Simulation summary

* SrCu2BS4 [I-42m]: DFT (r2SCAN) net magnetization 0.05 μB per atom
* monoclinic Gd₃NOS₂ [C2/m, #12]: DFT (r2SCAN) electron m* (∥ b) 0.43 mₑ, effective electron mass along a* 6.2 mₑ, electron mass parallel to the c-axis 20 mₑ
* tetragonal AlInSrZn₂ [I4mm, #107]: DFT (r2SCAN) EFG Vzz (Sr) 2.00 ×10²¹ V/m², ηQ(Sr) 0.00, Sr quadrupolar coupling magnitude 14.8 MHz, highest Sr NQR frequency 2.46 MHz, EFG Vzz (Zn) 2.17 ×10²¹ V/m², ηQ(Zn) 0.92
* monoclinic C₁₂H₁₁ClN₂O₈ [C2/c, #15]: r2SCAN+rVV10 E above hull 428 meV/atom, cohesive energy Ec 4.79 eV atom⁻¹, theoretical density 1.72 g/cc
* tetragonal Mg₄NiPt₅ [P4/mmm, #123]: DFT (r2SCAN) EFG Vzz (Ni) 3.97 ×10²¹ V/m², ηQ(Ni) 0.00, Ni quadrupolar coupling magnitude 15.5 MHz, highest Ni NQR frequency 7.77 MHz
* monoclinic AgScSe₃Sr [P2₁/m, #11]: hybrid DFT (HSE06) theoretical Eg (direct) 1.55 eV, theoretical energy gap including spin-orbit interaction 1.40 eV
* orthorhombic MnMoSc [Imma, #74]: DFT (r2SCAN) Drude plasma frequency 2.69 eV, root-mean-square Fermi velocity 2.58 ×10⁵ m/s, ρ0λ product 19.6 ×10⁻¹⁶ Ω m², plasma frequency along the direction where it is lowest 1.97 eV, ωp,max 3.64 eV, ρ0λ along the best axis 11.9 ×10⁻¹⁶ Ω m²
* tetragonal PdPtTi₂ [P4/mmm, #123]: DFT (r2SCAN) interband ε2 at 3 eV 13, interband ε2 at 5 eV 12
* monoclinic FeNb₄S₈ [C2/m, #12]: hybrid DFT (HSE06) theoretical band gap Eg 0.00 eV
* triclinic C₁₃H₁₆N₄O₄S [P-1, #2]: r2SCAN+rVV10 shifted to the HSE06 gap refractive index at 589 nm in a direction 46° from the a axis 1.69, index of refraction at 589 nm along a principal axis tilted 43° from b 1.85, index of refraction at 589 nm for light polarized 13° from the c-axis 2.00
* hexagonal TeY [P6₃/mmc, #194]: r2SCAN+rVV10 bulk modulus 69 GPa [experiment: TeY (Fm-3m): bulk modulus = 67 GPa (powder, high-pressure energy-dispersive XRD)]
* triclinic C₁₆H₈F₆O₆S₂ [P-1, #2]: r2SCAN+rVV10 energy spacing of the two uppermost valence bands 1.34 eV